| crystal | space group | case | functional | remark | result | experimental value |
|---|---|---|---|---|---|---|
| TaNbC2 | P-6 | - | DFT-PBEsol | - | density of states within about 0.4 eV of the Fermi level 0.523 states/eV per atom | - |
| F2 Li4 Se2 Sr1 | P4/mmm, #123 | - | PBE+D3(BJ) | - | hole mass (harmonic mean over directions) 0.393 m_e | - |
| ordered Sn$_{0.5}$Ge$_{0.5}$C$_2$ | P3m1, #156 | - | PET-MAD-S 1.6 (machine-learned potential) | doubtful: the cell is unstable against strain in DFT | shear modulus (Hill average) 85.75 GPa; Young's modulus (Hill average) 220.8 GPa; elastic constant C11 250.7 GPa; elastic constant C12 143.7 GPa; elastic constant C13 78.13 GPa; elastic constant C33 484.8 GPa | - |
| Na3BiO4 | I-42m | - | DFT (LDA) | - | energy of formation -1.5 eV per atom | Na3BiO4 (P2/c): formation enthalpy = -288 kcal/mol (298 K) |
| B1 YBi | - | - | revPBE | - | calculated band gap 0.0 eV | band gap = 0 eV (metallic, no gap) |
| VGa3 | Pm-3n | at 20 GPa | DFT-PBEsol | not the ground state; doubtful | lattice constant a 4.752 Å; mean distance to the nearest neighbour 2.446 Å; shortest distance from Ga to its first shell of neighbours 2.376 Å; longest distance from Ga to its first shell of neighbours 2.910 Å; change in volume -14.39 % | - |
| ordered NaBr$_{0.75}$Cl$_{0.25}$ | Pm$\bar{3}$m, #221 | on the lattice of Ag4Br3Cl | revPBE | - | mean electron mass 0.34 electron masses | - |
| C | R$\bar{3}$m, #166 | -0.8% biaxial strain in the (0001) plane | GFN1-xTB (tight binding) | - | volume 9 Å³ per atom | unstrained C (Fd-3m): volume = 5.67 Å³/atom (diffraction) |